First-principles data

| crystal | space group | system | theory | remark | calculated energy band gap [eV] | measured |
|---|---|---|---|---|---|---|
| C6NbSi3Ta2 | P3m1 | - | HSE12s | - | 0.00 | - |
| NbPt3S6Se2 | P3m1 | - | HSE06+D3(BJ) | - | 0.00 | - |
| PtNi | R-3m | +1% biaxial strain in the (11-20) plane, other dimensions held | DFT-LDA | - | 0.00 | unstrained Pt0.5Ni0.5 (alloy, disordered fcc, Fm-3m): band gap = 0 eV (a metal, no gap) |
| 4H-silicon carbide | - | - | GW (G₀W₀@HSE06) | - | 3.52 | band gap = 3.26 eV (4H, indirect) |
| B2Nb4SnTe | P-6m2 | uniaxial strain ε = -2.4% along [11-20] | HSE06 hybrid DFT | - | 0.00 | - |
| Cu4InLa3O8 | R-3m | - | TM | - | 1.55 | - |
| As2HfRu2 | I4/mmm | same cell size and shape as HfRu2P2 | MS-PBEl | - | 0.00 | - |
| chalcopyrite-type CuN2P | - | - | GW (G₀W₀@HSE06) | - | 3.27 | - |
| Li3PSSe3 | Cm | - | optB88-vdW | - | 1.94 | - |
| wurtzite zinc selenide | P63mc | [11-20], [1-100] shear strain component = +5.4% | TPSS | - | 1.36 | unstrained ZnSe (wurtzite, P63mc): band gap = 2.83 eV |
| BaCuS3Y | Cmcm | [001], [010] shear strain component = +3.38% | HSE06 hybrid DFT | - | 2.15 | - |
| Ca2SSe2Sr | Immm | -1.2% isotropic strain within the (001) plane | QSGW | - | 4.09 | - |
| beryllium telluride | F-43m | [110], [001] shear strain component = +6.75% | GGA-PBEsol | - | 1.44 | unstrained BeTe (F-43m): band gap = 2.8 eV |
| AlAs4Ga2In | Pmm2 | (100) biaxial strain, ε∥ = +2.4%, ε⊥ = 0 | SOGGA | doubtful: the gap is so narrow that the bands may be crossed or inverted | 0.13 | - |
| magnesium metastannate | Pnma | - | HSE06 hybrid DFT | - | 3.98 | MgSnO3 (phase not stated): optical gap = 3.38 eV (film, direct allowed, spray-deposited from 1:1 Mg:Sn solution, annealed at 500 C, Tauc plot) |
| LuAu2AgGa2 | P-3m1 | - | HSE06 hybrid DFT | - | 0.00 | - |
| O5SnW | Amm2 | - | DFT-LDA | - | 0.00 | - |
| Al2LaSc | P4/mmm | - | HSE06 hybrid DFT | - | 0.00 | - |
| AlCuMo3Nb3 | Pmm2 | - | HISS | - | 0.00 | - |
| BaPbWO6 | P312 | at 6 GPa | TASK | - | 2.14 | - |
| AlGaLi2Mg2O6 | C2 | - | DD-r2SCANH | - | 7.92 | - |
| FeSbZn | P4/nmm | - | r2SCAN meta-GGA | - | 0.00 | - |
| Ba2Au2Sn | Immm | +3% biaxial strain in the (100) plane, other dimensions held | HSE06 hybrid DFT | - | 0.00 | - |
| HgPb3STe3 | R3m | - | r2SCAN meta-GGA | - | 0.75 | - |
| C3Si2Ti | P3m1 | -3% axial strain along [0001] at fixed cross-section | r2SCAN meta-GGA | - | 1.59 | - |
| AsGaSZn | R3m | - | BEEF-vdW | - | 0.72 | - |
| As3Ga3NSb | Amm2 | - | r2SCAN+SOC | - | 0.00 | - |
| Rb4Sr4AsPBi2 | I4mm | - | r2SCAN meta-GGA | - | 1.20 | - |
| Sc2Cu2C | R-3m | - | HSE06 hybrid DFT | - | 0.00 | - |
| tetragonal lead(II) oxide | - | - | B3PW91 | - | 2.32 | band gap = 1.9 eV (tetragonal alpha-PbO, optical measurement) |
| Ga4InN5 | Imm2 | - | HSEsol | - | 2.12 | In0.20Ga0.80N (alloy, P63mc): band gap = 2.4 eV (film, 298 K, n-type, corrected for Fermi energy using interpolated electron mass, resonant Raman scattering) |
| CaF6LaNa | P3 | (0001) biaxial strain, ε∥ = -3%, ε⊥ = 0 | DD-RSH-CAM | - | 13.79 | - |